Simulation summary

- GaGeO3 [P-31m]: HSE06 calculated direct band gap 3.97 eV, calculated fundamental gap including spin–orbit effects 3.87 eV
- K2Ti2O5 (potassium dititanate) [C2/m]: HSE06 calculated direct band gap 5.19 eV, ρ 2.99 g/cm3, energy relative to the most stable decomposition products -15 meV atom⁻¹
- rutile SnO2 [P42/mnm], neutral O vacancy: r²SCAN net magnetic moment of the vacancy supercell relative to the pristine supercell 0.00 μ_B
- Ba2In2O5 [Ima2], gap: G0W0, wavelength: 589, thickness: 500: G0W0 from r2SCAN one-shot GW gap Eg to which the spectrum is adjusted 2.57 eV [observed: optical gap 2.94 eV (at an unstated temperature, by diffuse reflectance spectroscopy, on a polycrystal)]
- Ba24Sc23AlO60 [Pm]: r²SCAN volume 16 Å3/atom
- In2SbAs [P-4m2]: QSGW smallest direct gap from quasiparticle self-consistent GW 0.28 eV [observed: InAs0.50Sb0.50 (alloy, zinc blende, F-43m): band gap 0.11 eV (film, 5 K, magneto-infrared transmission)]
- SrCu2GeSe4 [Ama2]: the study of doping limits (r2SCAN, against HSE06's band edges) n-type doping limit below the conduction band minimum 0.87 eV, Fermi-level limit for hole doping, measured upward from the top of the valence band -0.06 eV
- Cu8Nb8O23 [Pm], non-spin-polarized: r²SCAN ΔHf -2.1 eV per atom
- Ba16LaMn7O32 [C2/m]: r2SCAN+U (remark: the magnetic order is undecided) maximum local moment m_max 2.68 μ_B, magnetic polarization J 0.00 T, min(E_non-FM) − EFM -16 meV per magnetic atom
- Zn5In2Te8 [I-4m2]: r²SCAN net magnetization 0.0 μ_B/atom
- trirutile-type magnesium tantalate: r²SCAN r2SCAN electronic dielectric constant 4.69
- AcSb [Fm-3m]: r2SCAN+rVV10 ρ 7.46 g/cm3, energy relative to the most stable decomposition products -331 meV atom⁻¹, cohesive energy of the solid 4.82 eV per atom
- CuGaTeS [Cc]: r²SCAN net magnetization 0.0 μ_B/atom
- wurtzite aluminum nitride: r2SCAN+rVV10 bulk elastic modulus 212 GPa [observed: bulk modulus 207.9 GPa (wurtzite)]
- TlGa15Mo8O48 [Fmm2]: r²SCAN calculated electronic band gap 1.0 eV
- Cd2Si2As3P [C2], Ga interstitial (Ga_{i}): r2SCAN, against HSE06's band edges EC − ED 0.18 eV, acceptor ionization energy ΔEA from the valence band edge 1.54 eV, energy separation between the deepest defect level and the nearest band edge 0.31 eV
- LaAgSi2 [Cmcm]: r²SCAN ΔHf -0.5 eV per atom
- Tl3BSe3 [P2_1/m]: r²SCAN modulus of elasticity in shear 5 GPa, Young modulus 15 GPa
- RbCuO [I4/mmm], (110) surface: r²SCAN depth of the conduction band minimum below the vacuum level in semilocal DFT 0.96 eV, semi-local DFT ionization potential (IP) 2.45 eV
- Rb3AuSn4 [Pmmn]: r²SCAN ρ 4.85 g/cm3, energy relative to the most stable decomposition products -46 meV atom⁻¹, cohesive energy of the solid 2.73 eV per atom
- Y2SiTe [R-3m]: r²SCAN elongation of the Wulff shape 1, flatness of the equilibrium crystal shape 1, surface area fraction of the dominant form on the equilibrium crystal shape 96 %, average surface energy of the equilibrium crystal shape 0.688 J m-2, energy of formation of a 5 nm nanocrystal -1.125 eV per atom, degree of sphericity of the equilibrium crystal habit 0.82
- Li2SiOS2 [Cmc2_1]: r²SCAN r2SCAN electronic dielectric constant 3.40
- CaScIn6 [P4/mmm]: r²SCAN calculated electronic band gap 0.0 eV
- (21-32) Mn2Al5 surface [P6_3/mmc]: r²SCAN surface energy 1.6 J m-2